Calculated properties

AuAgZn6 (R-3m), at 7.5 GPa by GGA-PBE -> unit-cell edge length a 4.344 Å, lattice parameter c 21.35 Å, crystal density 9.954 g cm⁻³, mean nearest-neighbour distance 2.649 Å, shortest center-to-vertex distance in the Zn coordination polyhedron 2.638 Å, longest Zn–neighbour distance in the first coordination sphere 3.097 Å
ordered Hf0.25Zr0.75O2 (P-4m2, No. 115), (001) in-plane biaxial strain of +0.8% by rev-vdW-DF2 -> conduction-band effective mass 0.84 m_e
Co2Ni3Si10 (C2/m), -1% biaxial strain in the (001) plane by GGA-PBE -> unit-cell edge length a 12.51 Å, length of lattice vector b 3.770 Å, lattice parameter c 9.355 Å, crystal density 4.936 g cm⁻³, mean nearest-neighbour distance 2.306 Å, shortest center-to-vertex distance in the Ni coordination polyhedron 2.325 Å
La2CdMoO6 (R-3, No. 148), (0001) in-plane biaxial strain of -1% by GGA-PBEsol -> magnetic moment 0.20 μB per atom
YSc2Ga2N5 (Imm2, No. 44), +1.6% strain applied along the [001] axis by r²SCAN+D3(BJ) -> m_h* (harmonic average over directions) 0.468 m_e, E(ε) − E(0) 2.751 meV per atom, uniaxial stress (+ tensile, − compressive) 4.523 GPa
ZnMnSeS (P3m1), +1.6% biaxial strain in the (0001) plane by GGA-PBE -> unit-cell edge length a 4.074 Å, lattice parameter c 26.02 Å, crystal density 4.108 g cm⁻³, mean nearest-neighbour distance 2.447 Å, shortest center-to-vertex distance in the Zn coordination polyhedron 2.365 Å, longest Zn–neighbour distance in the first coordination sphere 2.496 Å
Ta4PBr (P4mm, No. 99) by MACE-MPA-0 (machine-learned potential) -> bulk modulus K 59 GPa
GeSiO4 (I-4m2) by GW (G0W0 from PBE) -> calculated band gap 5.84 eV
fcc lanthanum metal by LDA -> second-order elastic constant C44 24.47 GPa, ν_VRH 0.233, polycrystalline longitudinal elastic wave velocity v_l 2.755 km/s, S-wave velocity of the polycrystalline material 1.626 km/s, Θ_D (elastic) 168.7 K [measured: C44 = 18 GPa (fcc, single crystal, 298 K, metastable fcc phase), Poisson's ratio = 0.28 (fcc, polycrystal, derived from measured elastic moduli), Debye temperature = 142 K (β, calorimetric, low-temperature limit); La (α, P63/mmc): longitudinal speed of sound = 2770 m/s, or 2.77 km/s, transverse speed of sound = 1540 m/s]
Pt3PdSi4 (Pm, No. 6) by GGA-PBEsol -> shortest center-to-vertex distance in the Pt coordination polyhedron 2.416 Å, longest Pt–neighbour distance in the first coordination sphere 2.912 Å
Nb2Si2CGe3 (Amm2, No. 38) by GGA-PBE -> DOS near E_F (about ±0.2 eV) 0.682 states/eV per atom
rhombohedral lanthanum aluminum oxide (R-3c, No. 167) by PET-OMat-S+D3(BJ) (machine-learned potential) -> mean atomic volume 10.9 Å³ per atom [measured: volume = 11.05 Å³/atom (diffraction)]